First-principles data

- FeCoPdNi (Pmmm): vdW-DF-cx magnetic moment 1.38 μB/atom; vs expt.: Fe0.25Co0.25Ni0.25Pd0.25 (alloy, Fm-3m): saturation moment per atom = 1.478 μB (magnetization isotherm at 50 K)
- hexagonal Ca2AsH (P-6m2), at 6 GPa: DFT-r2SCAN theoretical E_g 1.65 eV
- tetragonal Li2InSb (P4/mmm): PBE+D3(BJ) (remark: without LO-TO splitting) highest phonon wavenumber at q = 0 (without LO–TO splitting) 294 cm⁻¹
- monoclinic Y3Sc4N7 (Cm), (001)-plane biaxial strain: -3%, cell clamped out of plane: SevenNet-l3i5 (machine-learned potential) E(ε) − E(0) 33.63 meV per atom, average in-plane stress (σ_xx + σ_yy)/2 (tensile > 0) -14.68 GPa
- rhombohedral YTiAl2O6 (R3): MACE-MPA-0 (machine-learned potential) lowest zone-center optical phonon frequency (negative if imaginary) 154.7 cm⁻¹
- orthorhombic YScAl2N4 (Pmm2), ε_biax = -2.25% in the (100) plane: DFT-PBEsol electron effective mass 0.33 m_0
- monoclinic TiHf3O8 (C2/m): PET-OMAD-S (machine-learned potential) volume per atom 11.8 Å^3/atom
- monoclinic GaAl3O6 (Cm), ε_biax = -1.5% in the (001) plane: DFT-PBEsol longest O bond length in the first coordination shell 2.039 Å, strain along the (001) plane normal 0.925 %
- orthorhombic TiMo2 (Fmmm), ε_biax = +0.5% in the (010) plane: DFT-PBE volume per atom 16.1 Å^3/atom
- monoclinic RbNaH2O2 (Pm): GW (G0W0@PBE) theoretical smallest direct gap 5.266 eV
- CsPbBrCl2 (P4/mmm): DFT-PBEsol theoretical smallest direct gap 1.525 eV; vs expt.: CsPbBrCl2 (alloy, Pnma): band gap = 2.88 eV
- orthorhombic BiVO4 (Cmmm): PET-OMAD-S (machine-learned potential) (remark: without LO-TO splitting) highest phonon wavenumber at q = 0 (without LO–TO splitting) 656 cm⁻¹; vs expt.: BiVO4 (C2/c): highest zone-centre phonon = 831 cm⁻¹ (295 K, Raman scattering)
- trigonal MgCdZnO3 (P3m1), uniaxially strained by +3% along [0001]: PBE+D3 E(ε) − E(0) 5.694 meV per atom, uniaxial stress (tension positive) 4.810 GPa
- MoRu (P4/mmm): RPBE volume per atom 15.1 Å^3/atom
- orthorhombic Hf2RhGa (Pmmm): DFT-PBE density of states within about 0.2 eV of the Fermi energy 0.831 states/eV per atom, Fermi velocity averaged over the Fermi surface 3.923 10⁵ m/s
- tetragonal SrPd2P2 (I4/mmm): DFT-r2SCAN ρ_calc 6.818 g/cm³, mean NN distance 2.532 Å, lattice parameter along the a axis 4.249 Å, length of lattice vector c 9.778 Å, P-site bond length averaged over the 5 nearest neighbours 2.451 Å; vs expt.: a = 4.241 Å (ThCr2Si2 type, X-ray powder diffraction)
- cubic SrSnO3 (Pm-3m): PET-MAD-S 1.6 (machine-learned potential) bulk modulus K 160 GPa
- CdTe: DFT (LDA) single-crystal elastic constant C44 18.22 GPa, Poisson's ratio (Voigt–Reuss–Hill average) 0.380, polycrystalline longitudinal sound velocity 3.295 km s⁻¹, v_t (polycrystal) 1.450 km s⁻¹, Debye temperature derived from elastic moduli 152.6 K; vs expt.: C44 = 19.9 GPa (cubic, single crystal), Poisson's ratio = 0.41 (zincblende), longitudinal speed of sound = 3.35 km/s (zincblende), transverse speed of sound = 1.7 km/s (zincblende, 300 K), Debye temperature = 160 K (calorimetric, limit T to 0 K)
- Mn2Pt2GaBi (R3m), spins alternating (0001) planes: DFT-PBEsol density of states within about 0.4 eV of the Fermi energy 0.601 states/eV per atom, spin polarization near the Fermi level -13.81 %, largest local magnetic moment (spin contribution) 4.128 Bohr magnetons, energy relative to the FM-initialized state 69.45 meV per Mn atom
- Hf3VS8 (P2/m), -2% uniaxial strain along [010]: DFT-PBE density of states within about 0.4 eV of the Fermi energy 0.266 states/eV per atom, spin polarization near the Fermi level 76.59 %, largest local magnetic moment (spin contribution) 1.323 Bohr magnetons
- MoTe2, nanosheet: WC theoretical smallest direct gap 1.153 eV
- B2NAs (R3m), on the lattice of B2NP: DFT-PBE density of states within about 0.2 eV of the Fermi energy 0.058 states/eV per atom
- zinc blende CdS (F-43m), at 4 GPa: DFT-PBE theoretical smallest direct gap 1.178 eV; vs expt.: CdS (cubic, F-43m) at ambient pressure: band gap = 2.5 eV (298 K)
- trigonal Al3P2As (P3m1), (0001)-plane biaxial strain: -2.4%, cell clamped out of plane: HSE06@PBE theoretical E_g 1.80 eV
- tetragonal Mg2SSe (P-4m2): DFT (LDA) theoretical E_g 2.74 eV
- tetragonal Cr3CoPdNi (P4mm): PET-OMat-S (machine-learned potential) single-crystal elastic constant C11 127.6 GPa, single-crystal elastic constant C12 222.3 GPa, single-crystal elastic constant C13 107.8 GPa, single-crystal elastic constant C33 225.8 GPa, single-crystal elastic constant C44 97.27 GPa
- triclinic Li2H6SeSO10 (P1): rev-vdW-DF2 (remark: doubtful) direction-averaged hole mass m_h (harmonic mean) 4.174 m_0
- tetragonal NiF2 (P42/mnm), fixed MnF2 cell: DFT (LDA) (remark: doubtful) direction-averaged hole mass m_h (harmonic mean) 7.353 m_0
- tetragonal AuIn2Sn2 (I4mm): optB88-vdW (remark: doubtful: it includes the strain energy of another functional's geometry) enthalpy of formation 0.00 eV atom⁻¹
- bcc Ta, uniaxially strained by +1.6% along [110]: BLYP volume per atom 18.9 Å^3/atom; vs expt.: unstrained Ta (Im-3m): volume = 18.06 Å³/atom (diffraction)
- YCoGa5 (P4/mmm): PET-OMAD-S (machine-learned potential) volume per atom 16.6 Å^3/atom
- hexagonal Pt2Si3 (P63/mmc), uniaxially strained by -1% along [1-100]: DFT-PBE volume per atom 16.2 Å^3/atom